compound	space group	case	functional	remark	result	lab value
La3In2Si	P-3m1	-	MACE-MPA-0 (machine-learned potential)	-	energy of formation -0.52 eV per atom	-
tetragonal Zr4NiRu	I422, tetragonal	-	r2SCAN	-	volume 19.3 Å³ per atom	-
YInGaAlAs4	Pm	-	PBEsol	without LO-TO splitting	top optical phonon 344 cm⁻¹	-
C40 WSi2	-	uniaxially strained by +1.6% along [11-20], zero transverse strain	PBEsol	without LO-TO splitting	top optical phonon 415 cm⁻¹	WSi2 (I4/mmm): highest zone-centre phonon 450 cm⁻¹ (film, Raman scattering)
Ba2Mn2FeCoP4	C222	-	LDA	-	density of states within about 0.4 eV of the Fermi level 0.800 states/eV per atom	-
trigonal NiPtPb2	P-3m1, trigonal	-	r2SCAN	-	density 13.55 g/cm³; mean distance to the nearest neighbour 2.691 Å; lattice constant a 4.229 Å; lattice constant c 5.289 Å; mean distance from the Pb site to its 6 nearest neighbours 2.778 Å	-
cubic Rb2ZrBr6	Fm-3m, cubic	-	HSE06+BSE	-	binding energy of the lowest direct exciton 1.642 eV; energy of the lowest bright exciton 2.753 eV	-
cubic MgPdF6	Fm-3m, cubic	-	HSE06	-	energy of formation -2.20 eV per atom	-
triclinic CuNb2O6	P-1, triclinic	-	PBEsol+DMFT	not the ground state	largest lasting moment of a d shell in the paramagnet 0.829 μB; largest instantaneous moment of a d shell 0.935 μB	-
tetragonal CrLi8	I4/mmm, tetragonal	-	r2SCAN	without LO-TO splitting	top optical phonon 329 cm⁻¹	-
rhombohedral KLaTl2I6	R3, rhombohedral	-	r2SCAN	-	lowest optical phonon at the zone centre (negative if imaginary) 22.79 cm⁻¹	-
tetragonal Pb6CdSe7	I4/mmm, tetragonal	-	r2SCAN	-	calculated band gap 0.81 eV	-
monoclinic HfSn2Se5Te	Cm, monoclinic	-	r²SCAN+SOC	doubtful: it includes the strain energy of another functional's geometry	energy of formation -0.69 eV per atom	-
rhombohedral GeSn9	R3m, rhombohedral	-	PBEsol	without LO-TO splitting	top optical phonon 209 cm⁻¹	-
Zr2Al	I4/mmm	-	PET-OMAD-S (machine-learned potential)	-	volume 20.1 Å³ per atom	-
monoclinic Ba3MoO6	C2/m, monoclinic	-	PBEsol	-	lowest optical phonon at the zone centre (negative if imaginary) 56.92 cm⁻¹; mean electronic relative permittivity 4.955; long-wavelength refractive index (mean over directions) 2.226	-